Calculated properties

Compound	Space group	Functional	Result	experimental value
Hf<sub>3</sub>ZrN	Pm-3m, cubic	SevenNet-0 (machine-learned potential)	arithmetic mean of the Voigt and Reuss shear moduli 44.93 GPa; modulus of elasticity (Hill average) 125.2 GPa; elastic modulus C<sub>11</sub> 293.2 GPa; elastic modulus C<sub>12</sub> 148.2 GPa; elastic modulus C<sub>44</sub> 32.28 GPa; Poisson's ratio (Hill) 0.394	-
MnFe<sub>3</sub>Co<sub>2</sub>	Cmmm, orthorhombic	PET-OMat-S (machine-learned potential)	arithmetic mean of the Voigt and Reuss shear moduli 89.61 GPa; modulus of elasticity (Hill average) 227.3 GPa; Poisson's ratio (Hill) 0.268; aggregate compressional wave velocity V<sub>P</sub> 5.875 km/s; transverse sound velocity v<sub>t</sub> of the polycrystalline aggregate 3.306 km/s; Debye temperature derived from elastic moduli 485.3 K	-
Mg<sub>5</sub>Rh<sub>6</sub>Sn	Cmmm, orthorhombic	MACE-MPA-0 (machine-learned potential)	arithmetic mean of the Voigt and Reuss shear moduli 65.01 GPa; modulus of elasticity (Hill average) 164.7 GPa; Poisson's ratio (Hill) 0.267; aggregate compressional wave velocity V<sub>P</sub> 5.171 km/s; transverse sound velocity v<sub>t</sub> of the polycrystalline aggregate 2.917 km/s; Debye temperature derived from elastic moduli 387.2 K	-
stishovite (SiO2)	P42/mnm	rigid-ion Morse (force field)	arithmetic mean of the Voigt and Reuss shear moduli 144.5 GPa; modulus of elasticity (Hill average) 373.1 GPa; elastic modulus C<sub>11</sub> 458.1 GPa; elastic modulus C<sub>12</sub> 127.2 GPa; elastic modulus C<sub>13</sub> 247.6 GPa; elastic modulus C<sub>33</sub> 601.7 GPa	shear modulus 220 GPa (stishovite (rutile structure), 298 K, isotropic average), Young's modulus 531 GPa (ultrasonic sound velocities), C11 455 GPa (single crystal, Brillouin scattering), C12 211 GPa (stishovite (rutile structure), 298 K), C13 192 GPa (single crystal, Brillouin scattering), C33 776 GPa (stishovite (rutile structure), 298 K)
K2AcBiTe4	P2/m	MACE-MPA-0 (machine-learned potential)	arithmetic mean of the Voigt and Reuss shear moduli 12.86 GPa; modulus of elasticity (Hill average) 32.68 GPa; Poisson's ratio (Hill) 0.271; aggregate compressional wave velocity V<sub>P</sub> 2.768 km/s; transverse sound velocity v<sub>t</sub> of the polycrystalline aggregate 1.552 km/s; Debye temperature derived from elastic moduli 150.6 K	-
Ni<sub>7</sub>Zn<sub>3</sub>	C2/m, monoclinic	SevenNet-0 (machine-learned potential)	arithmetic mean of the Voigt and Reuss shear moduli 61.02 GPa; modulus of elasticity (Hill average) 165.4 GPa; Poisson's ratio (Hill) 0.356; aggregate compressional wave velocity V<sub>P</sub> 5.573 km/s; transverse sound velocity v<sub>t</sub> of the polycrystalline aggregate 2.638 km/s; Debye temperature derived from elastic moduli 391.6 K	-
MoWGe<sub>2</sub>Si<sub>2</sub>	Amm2, orthorhombic	PET-OMAD-S (machine-learned potential)	arithmetic mean of the Voigt and Reuss shear moduli 148.3 GPa; modulus of elasticity (Hill average) 354.6 GPa; maximum phonon frequency at Γ (simulation cell) 369.8 cm^-1; formation energy referenced to the Fmm2 phases of WGeSi and MoGeSi -2.499 meV/atom; Poisson's ratio (Hill) 0.195; aggregate compressional wave velocity V<sub>P</sub> 6.437 km/s	-
Ta<sub>2</sub>CrFeRu<sub>2</sub>	C2/m, monoclinic	SevenNet-l3i5 (machine-learned potential)	arithmetic mean of the Voigt and Reuss shear moduli 51.71 GPa; modulus of elasticity (Hill average) 142.9 GPa; maximum phonon frequency at Γ (simulation cell) 289.1 cm^-1; Poisson's ratio (Hill) 0.382; aggregate compressional wave velocity V<sub>P</sub> 4.593 km/s; transverse sound velocity v<sub>t</sub> of the polycrystalline aggregate 2.006 km/s	-